Computed values

At the HSE06+D3 level, K2EuGeSe5 (P21/c) shows a formation energy of -1.21 eV/atom.
At the rVV10 level, spinel Sn3N4 (Fd-3m) shows a formation energy of 0.18 eV/atom.
At the revTPSS level, NdB$_6$ (Pm-3m) shows a formation energy of -0.51 eV/atom. In the lab, it shows a formation enthalpy of -327 kJ/mol (at 298 K).
According to rVV10, Zn2In2S5 (R3m) has a formation energy of -0.65 eV/atom.
According to SCAN, NaCl-type HfC has a formation energy of -1.00 eV/atom. Experiment gives it a formation enthalpy of -209.6 kJ/mol.
At the RPA level, beta-Ga2O3 (C2/m) (on the r2SCAN structure) shows a formation energy of -2.15 eV/atom. When it is measured, the formation enthalpy is -1089.1 kJ/mol, or -2.2576 eV/atom (monoclinic, 298 K).
At the PET-OMat (a learned potential that was trained on PBE), at its own relaxed structure and not DFT's level, rock-salt MgS shows a formation energy of -1.42 eV/atom. Measurements on it find a formation enthalpy of -347 kJ/mol (298 K).
At the r2SCAN level, B2 ScIr (Pm-3m) shows a formation energy of -1.12 eV/atom. Measurements on ScIr (Pm-3m) find a formation enthalpy of -0.93 eV per atom (give or take 0.031, by direct synthesis calorimetry).
According to LAK, K$_2$SO$_4$ (Pnma) has a formation energy of -2.08 eV/atom. In experiments on K2SO4 (Pnma), the formation enthalpy is -2.1227 eV/atom (II, 298 K).
According to PBEsol, CaZn$_2$ (Imma) has a formation energy of -0.28 eV/atom. Measurements on it find a formation enthalpy of -22.5 kcal/mol (298 K).
According to PBE+D3, BaPd(IO$_3$)$_4$ (P1) has a formation energy of -0.72 eV/atom.
According to BEEF-vdW, with its ensemble's spread, scheelite SrWO4 (I41/a) has a formation energy of -2.75 eV/atom. When it is measured, the formation enthalpy is -1639 kJ/mol (298 K, Barin's thermochemical tables).
According to MS2, PdPb$_2$ (I4/mcm) has a formation energy of -0.21 eV/atom.
At the OFR2 level, marcasite-type FeSe$_2$ shows a formation energy of -0.44 eV/atom. Measurements on it find a formation enthalpy of -108.7 kJ/mol (powder, 298.15 K, assessed thermochemical data).
According to rVV10, CsNbB2O6 (Pmn21) has a formation energy of -2.68 eV/atom.
According to r2SCAN, MnI$_2$ (P-3m1) has a formation energy of -0.83 eV/atom. In the lab, MnI2 (P-3m1) shows a formation enthalpy of -59 kcal/mol (298 K).
At the HSE06 level, thio-LISICON Li$_4$GeS$_4$ shows a formation energy of -1.17 eV/atom.
At the vdW-DF-cx level, SmBiW$_2$O$_9$ (Pnma) shows a formation energy of -2.39 eV/atom.
At the HSEsol level, cubic Laves phase GdRh$_2$ shows a formation energy of -0.81 eV/atom. As measured, it has a formation enthalpy of -196 kJ/mol (give or take 0.017, by direct synthesis calorimetry).
At the vdW-DF3-opt2 level, rutile (TiO$_2$) shows a formation energy of -3.25 eV/atom. In the lab, it shows a formation enthalpy of -944 kJ/mol, or -3.261 eV/atom (rutile, 298 K).
At the PBEsol level, O'3-NaNiO$_2$ (C2/m) shows a formation energy of -1.16 eV/atom.
According to r²SCAN+D4, alpha-NbO2 (I41/a) has a formation energy of -2.84 eV/atom. As measured, NbO2 (I41/a) has a formation enthalpy of -796.2 kJ/mol (298 K).
At the HSE06+D3 level, CoSn-type RhPb shows a formation energy of -0.28 eV/atom. As measured, it has a formation enthalpy of -33 kJ/mol (high-temperature direct synthesis calorimetry).
According to optB88-vdW, CuSe$_3$Br (Pmna) has a formation energy of -0.14 eV/atom.